Computed values

1. monoclinic MgO4Zn3 (space group Cm): PBE average volume per atom 12.3 A^3/atom
2. orthorhombic N2OTi2 (space group Cmc21): PBEsol average volume per atom 16.3 A^3/atom
3. trigonal BaCOSn (space group P3m1), at a pressure of 3 GPa: PBEsol average volume per atom 19.5 A^3/atom
4. trigonal C4GeSi3 (space group P3m1), at a pressure of 5 GPa: PBE average volume per atom 10.9 A^3/atom
5. hexagonal Ge3HfSrZn6 (space group P-6), (0001) in-plane biaxial strain of +1.6%: PBEsol average volume per atom 17.8 A^3/atom
6. tetragonal Ag2Au (space group I4/mmm): PBEsol average volume per atom 16.9 A^3/atom
7. SnS (space group F-43m): LDA average volume per atom 32.0 A^3/atom [expt.: SnS (Pnma): volume = 24.19 Å³/atom (diffraction)]
8. orthorhombic boron nitride (space group Fmm2), (010) in-plane biaxial strain of -0.75%: GFN1-xTB (tight binding) average volume per atom 9.2 A^3/atom [expt.: unstrained BN (F-43m): volume = 5.91 Å³/atom (diffraction)]